{"formula": "Ca2Hf3O8", "sg": "C2/m, #12", "case": "(110) facet, 16.4 Å thick", "xc": "MACE-MPA-0 (machine-learned potential)", "γ_surf [J/m2]": 1.03}
{"formula": "Hf3Ir3Co3Al2In", "sg": "Imm2, #44", "xc": "r2SCAN+rVV10", "net magnetization [μB per atom]": 0.25}
{"formula": "sodium peroxide (NaO)", "sg": "Cmce, #64", "case": "(110) facet, 8.6 Å thick", "xc": "N12-SX", "calculated lowest direct bandgap [eV]": 3.090}
{"formula": "LaCu2F6", "sg": "C2/m", "case": "(110) surface, 11.1 Å film", "xc": "DFT-PBEsol", "workfunction [eV]": 5.11}
{"formula": "antimony trisulfide (Sb2S3)", "sg": "P2_1/c, #14", "case": "point defect As_Sb (site 1 of 2), substituted fraction x = 1/16", "xc": "HSE06+D3(BJ)", "calculated max. energy gap near EF [eV]": 2.314, "calculated ε(lowest unoccupied) − ε(highest occupied) [eV]": 2.314, "experiment": "undoped Sb2S3 (stibnite, orthorhombic, Pnma): band gap = 1.71 eV (powder, UV-vis reflectance)"}
{"formula": "Hf2ZrPdNiCuAl3", "sg": "Pm, #6", "xc": "PET-OMat-S (machine-learned potential)", "E_f [eV per atom]": -0.59}
{"formula": "CdZnSe2", "sg": "Pmn2_1, #31", "case": "(100) facet, 8.2 Å thick", "xc": "optPBE-vdW", "E_vac − E_VBM [eV]": 6.04}
{"formula": "Tl3In2I5", "sg": "C2/m, #12", "case": "neutral point defect Vac_I (next to 1 In and 5 Tl), pure-element reservoirs, 30-atom supercell", "xc": "SOGGA", "remark": "doubtful: it includes the strain energy of another functional's geometry", "defect formation energy [eV]": 2.83}
{"formula": "Sn3GeS4Se4", "case": "neutral point defect Vac_Se (site 1 of 4) in a sheet, supercell size: 36 atoms", "xc": "vdW-DF-C09", "electron affinity χ [eV]": 5.25}
{"formula": "AgCuSb", "sg": "I4/mmm, #139", "case": "(100) facet, 8.3 Å thick", "xc": "DFT-r2SCAN", "D(E) averaged from about 0.2 eV below to about 0.2 eV above EF [states/eV per atom]": 0.360}
{"formula": "Ti2V2GeSi", "sg": "P4mm", "case": "Ta substituting for V, 1 in 8", "xc": "DFT-PBEsol", "substitution energy [eV]": 0.44}
{"formula": "PtCu3", "sg": "R-3m, #166", "case": "(11-20) facet, 6.6 Å thick", "xc": "DFT-r2SCAN", "workfunction [eV]": 4.57}
{"formula": "Nb4WGe3", "sg": "I4/mcm, #140", "xc": "DFT-PBEsol", "remark": "without LO-TO splitting", "highest-frequency Γ mode without LO–TO splitting [cm^-1]": 303}
{"formula": "LaSc2Ni", "sg": "P4/mmm", "case": "(110) surface, 9.2 Å film", "xc": "DFT-PBEsol", "workfunction [eV]": 3.22}
{"formula": "Ag8Zn2Ga", "case": "(001) film, around 12 Å in thickness, indices relative to the ordered structure's axes, outermost Ag exchanged for Au", "xc": "DFT-PBEsol", "D(E) averaged from about 0.2 eV below to about 0.2 eV above EF [states/eV per atom]": 0.352}
{"formula": "Pt3CuAl6", "sg": "P3m1, #156", "case": "(11-20) facet, 4.2 Å thick", "xc": "PET-OMAD-S (machine-learned potential)", "γ_surf [J/m2]": 1.43}